Calculated properties

According to DFT (r2SCAN), xenotime-type DyAsO4 has a V/N of 13.1 Å^3/atom. In the lab, it shows a volume of 13.10 Å³/atom (diffraction).
According to DFT (r2SCAN), C15 LaPt2 (Fd-3m) has a volumetric mass density of 14.68 g/cm^3, a formation energy with respect to competing phases of 10 meV per atom, an E_coh of 6.25 eV atom⁻¹ and a density of states at the Fermi energy of 0.30 per eV per atom.
According to DFT (r2SCAN), Na2SiP2 (Ibam) has a volumetric mass density of 2.08 g/cm^3, a formation energy with respect to competing phases of -49 meV per atom and an E_coh of 3.24 eV atom⁻¹.
At the r²SCAN+rVV10 level, the (10-1) facet of Ni2GeSi (P2_1/m) (spin-paired calculation) shows a vacuum work function of 5.05 eV.
According to DFT (r2SCAN), the (131) facet of HfNb5C6 (hafnium niobium carbide) (C2/m) has an E_surf of 1.63 J/m^2.
According to RPBE, the (010) facet of CsGaTe2 (cesium gallium telluride) (C2/c) (remark: relaxed again to an a axis 15% longer than its try's) has a RPBE adsorption energy of C of 4.43 eV.
According to DFT (r2SCAN), YZr26P27 (yttrium zirconium phosphide) (Fm-3m) has a formation enthalpy of -1.52 eV atom⁻¹.
At the DFT (r2SCAN) level, the Au-Sn compound Au5Sn2 (C2/m) shows a bulk modulus K of 97 GPa.
At the DFT (r2SCAN) level, Fe5Si (P-3m1) shows a magnetization M of 2.08 Bohr magnetons per atom.
At the r²SCAN+rVV10 level, TiCu6Zn (Pmm2) (remark: the magnetic order is undecided) shows a largest local moment of 0.39 μ_B, a saturation magnetic polarisation J_s of 0.08 T, an abs(P(E_F)) of 6 % and a FM stabilisation energy against the most favourable competing order of 3 meV per magnetic atom.
At the hybrid DFT (HSE06) level, Sc2TeSe2 (Fddd) shows a theoretical lowest direct bandgap of 0.84 eV, a volumetric mass density of 4.74 g/cm^3 and a formation energy with respect to competing phases of 14 meV per atom.
At the r²SCAN+rVV10 level, AgAlSnTe4 (silver aluminum tin telluride) (I-4) shows a theoretical bandgap energy of 0.79 eV.
According to DFT (r2SCAN), the point defect F(i) in V4SiC2 (Cmcm) has a binding energy of a single interstitial F atom of 0.31 eV, an excess volume of the cell with one added F atom over the pristine cell of 10.0 Å³ and a Δμ_tot of the cell upon incorporation of a single F atom of 0.00 μ_B.
According to r²SCAN+rVV10, LiCuGa2Te4 (lithium copper gallium telluride) (I-4) has a shear elastic modulus of 20 GPa and an elastic modulus (E) of 53 GPa.
At the DFT (r2SCAN) level, interstitial O in Sc2Rh6P (Fm-3m) shows a binding energy of a single interstitial O atom of 1.11 eV, an excess volume of the cell with one added O atom over the pristine cell of 6.8 Å³ and a Δμ_tot of the cell upon incorporation of a single O atom of 0.00 μ_B.
At the r²SCAN+rVV10 level, the (100) facet of NaSbI4 (C2/m) shows an E_surf of 0.09 J/m^2.
At the DFT (r2SCAN) level, the Tc-Fe compound Tc2Fe7 (P-3m1) shows a bulk modulus K of 208 GPa.
At the DFT (r2SCAN) level, the (114) facet of SrMg8Hg16Cd7S32 (I-42m) (remark: perhaps lowered by a distortion) shows an E_surf of 0.43 J/m^2.
At the r²SCAN+rVV10 level, RbAu2Sb2 (rubidium gold antimonide) (C2/m) shows a magnetization M of 0.00 Bohr magnetons per atom.
According to RPBE, the (112) facet of Tm-Cu-Ga compound TmCuGa3 (I4mm) (remark: on the Ga side of (112), next to Cu, Ga and Tm) has a dissociative chemisorption energy of N2 with fragments on neighbouring sites at the RPBE level of 0.21 eV.
According to DFT (r2SCAN), the Fe-Ni-Pt compound FeNiPt6 (P4/mmm) has a magnetization M of 0.77 Bohr magnetons per atom.
According to DFT (r2SCAN), the Mn-Zn-Ga compound Mn2ZnGa (P4/mmm) has a bulk modulus K of 90 GPa.
At the derived from HSE06, and from the study of self-trapping (r²SCAN, with the carrier's self-interaction removed), with any spin-orbit correction level, Li5TaO5 (lithium tantalum oxide) (C2/m) shows a theoretical electron polaron level relative to the valence band maximum, with any spin-orbit correction to E_g of 4.35 eV.
According to a search for surface states (r²SCAN), Ba3Ti2O7 (barium titanium oxide) (I4/mmm) has a theoretical extent of unoccupied surface states into the band gap of 0.05 eV, a theoretical energy by which filled surface states extend into the bandgap of 0.00 eV and a theoretical total in-gap energy width of surface states of 0.05 eV.